Simulation summary

Q: What does PBE0 give for monoclinic In2Ga2AsSb3 in No. 8 (+1.5% biaxial strain parallel to (001))?
A: The calculated band gap is 0.8 eV.

Measurements on PbSe (Fm-3m) find a band gap of 0.27 eV (powder, diffuse reflectance).
Task: estimate the rVV10 result for rock-salt PbSe in Fm-3m (started as R3m).
Answer: calculated band gap 0.4 eV

Q: What does PBEsol give for rhombohedral ScIn2GaO6 in No. 146?
A: The calculated band gap is 2.2 eV.

Task: estimate the PBE result for hexagonal Ba3SSe2 in No. 187.
Answer: calculated band gap 2.1 eV

When BaSnO3 (Pm-3m) is measured, the band gap is 3.0 eV.
Task: estimate the GLLB-SC result for cubic BaSnO3 in Pm-3m.
Answer: calculated band gap 2.3 eV

Task: estimate the r2SCAN result for orthorhombic Fe2AlO4 in No. 74 (remark: not the ground state).
Answer: calculated band gap 0.0 eV

Task: estimate the optB88-vdW result for orthorhombic Sc2GaAlN4 in No. 47 (P = 5 GPa).
Answer: calculated band gap 0.6 eV

Q: What does PBE give for hexagonal FeCoSn2 in No. 191 (+3.6% biaxial strain in (0001), no Poisson relaxation)?
A: The calculated band gap is 0.0 eV.